DFT results

With GGA-PBEsol, we obtain for CrTe2 (space group Pa-3) (remark: without LO-TO splitting) an ω_max(Γ) of 238 cm-1.
With r²SCAN, we obtain for MgYCo4 (space group F-43m, #216) (remark: without LO-TO splitting) an ω_max(Γ) of 275 cm-1.
Calculations on NaBa2TaO5 (space group Immm) with GGA-PBEsol (remark: without LO-TO splitting) yield an ω_max(Γ) of 679 cm-1.
Calculations on CdHgZn2Te4 (space group P-42m) with vdW-DF-cx (remark: without LO-TO splitting) yield an ω_max(Γ) of 181 cm-1.
With r²SCAN, we obtain for BaPtAs2O8 (space group C2/m, #12) (remark: without LO-TO splitting) an ω_max(Γ) of 913 cm-1.
With PBEsol+D3, we obtain for monoclinic nitrogen dioxide (at 6 GPa) (remark: without LO-TO splitting) an ω_max(Γ) of 1792 cm-1. Experiment gives NO2 (Im-3) at ambient pressure a highest zone-centre phonon of 1724 cm⁻¹ (Raman).
With MACE-MPA-0 (machine-learned potential), we obtain for Ag4Se3 (space group I41/amd) (remark: without LO-TO splitting) an ω_max(Γ) of 238 cm-1.
Calculations on Ru2AlSi (space group Fm-3m, #225) (+1% uniaxial deformation along [110], cell otherwise fixed) with GGA-PBEsol (remark: without LO-TO splitting) yield an ω_max(Γ) of 354 cm-1.
With r²SCAN, we obtain for Hf3C2O (space group P-3m1, #164) (remark: without LO-TO splitting) an ω_max(Γ) of 631 cm-1.
With GGA-PBEsol, we obtain for Al3Rh2 (space group P-3m1, #164) (remark: without LO-TO splitting) an ω_max(Γ) of 350 cm-1.
Calculations on SrGe4Se2S3 (space group Immm, #71) with GGA-PBEsol (remark: without LO-TO splitting) yield an ω_max(Γ) of 307 cm-1.
With GGA-PBEsol, we obtain for FrAgCu2Se2 (space group C2/m, #12) (under biaxial strain of +2% in the (010) plane) (remark: without LO-TO splitting) an ω_max(Γ) of 332 cm-1.
Calculations on LiYCl4 (space group C2/m, #12) (+2% uniaxial deformation along [010], cell otherwise fixed) with rVV10 (remark: without LO-TO splitting) yield an ω_max(Γ) of 297 cm-1.
Calculations on BaAu2 (space group P6/mmm, #191) with LDA (remark: without LO-TO splitting) yield an ω_max(Γ) of 132 cm-1.
With r²SCAN, we obtain for TaTi2SiC4 (space group P3m1, #156) (-0.8% uniaxial deformation along [0001]) (remark: without LO-TO splitting) an ω_max(Γ) of 773 cm-1.
With GGA-PBEsol, we obtain for RbGeP (space group R3m, #160) (remark: without LO-TO splitting) an ω_max(Γ) of 346 cm-1.
With PET-OMat-S (machine-learned potential), we obtain for Ag3VTe4 (space group P-43m, #215) (remark: without LO-TO splitting) an ω_max(Γ) of 257 cm-1.
With GGA-PBEsol, we obtain for BaWSe4 (space group I4_1/amd, #141) (+2% biaxial strain in (001), no Poisson relaxation) (remark: without LO-TO splitting) an ω_max(Γ) of 314 cm-1.
With r²SCAN, we obtain for Sc4SiSe3 (space group I4/mmm, #139) (+1% uniaxial deformation along [100]) (remark: without LO-TO splitting) an ω_max(Γ) of 368 cm-1.
Calculations on Y5Co4Cu (space group P4/mmm, #123) with PET-OMat-S (machine-learned potential) (remark: without LO-TO splitting) yield an ω_max(Γ) of 204 cm-1.
Calculations on Ba2BiTaO6 (space group R-3, #148) (under biaxial strain of +2% in the (10-10) plane) with r²SCAN (remark: without LO-TO splitting) yield an ω_max(Γ) of 758 cm-1.
With HSE12s+SOC, we obtain for Pt3Rh (space group Pm-3m, #221) (at 4 GPa) (remark: without LO-TO splitting) an ω_max(Γ) of 216 cm-1.
Calculations on ScMnPb (space group P6_3/mmc, #194) with MACE-MPA-0 (machine-learned potential) (remark: without LO-TO splitting) yield an ω_max(Γ) of 196 cm-1.
Calculations on ordered ScIn0.5Ga0.5O3 (space group P-3m1, #164) (-1% uniaxial deformation along [0001]) with r²SCAN (remark: without LO-TO splitting) yield an ω_max(Γ) of 663 cm-1.
With HSE06, we obtain for Zn2STe (space group P3m1) (+2% uniaxial strain along [11-20]) (remark: without LO-TO splitting) an ω_max(Γ) of 324 cm-1.
With PET-MAD-S 1.6 (machine-learned potential), we obtain for ordered Cd0.75Zn0.25Se0.75Te0.25 (space group Pm, #6) (under biaxial strain of -0.8% in the (010) plane) (remark: without LO-TO splitting) an ω_max(Γ) of 210 cm-1.
Calculations on CdHgBe5S7 (space group R3m, #160) with r²SCAN (remark: without LO-TO splitting) yield an ω_max(Γ) of 664 cm-1.
With rVV10, we obtain for Pb3Bi2Te6 (space group R-3m, #166) (remark: without LO-TO splitting) an ω_max(Γ) of 127 cm-1.
With PET-MAD-S 1.6+D3(BJ) (machine-learned potential), we obtain for CsSiSe3 (space group P-1, #2) (remark: without LO-TO splitting) an ω_max(Γ) of 482 cm-1.
Calculations on indium antimonate (space group C2/m, #12) with r²SCAN (remark: without LO-TO splitting) yield an ω_max(Γ) of 891 cm-1.
With rVV10, we obtain for TiCl4 (space group I-42m) (remark: without LO-TO splitting) an ω_max(Γ) of 463 cm-1.
Calculations on HfNiP (space group P-6m2, #187) (under biaxial strain of -1.2% in the (0001) plane) with r²SCAN (remark: without LO-TO splitting) yield an ω_max(Γ) of 468 cm-1.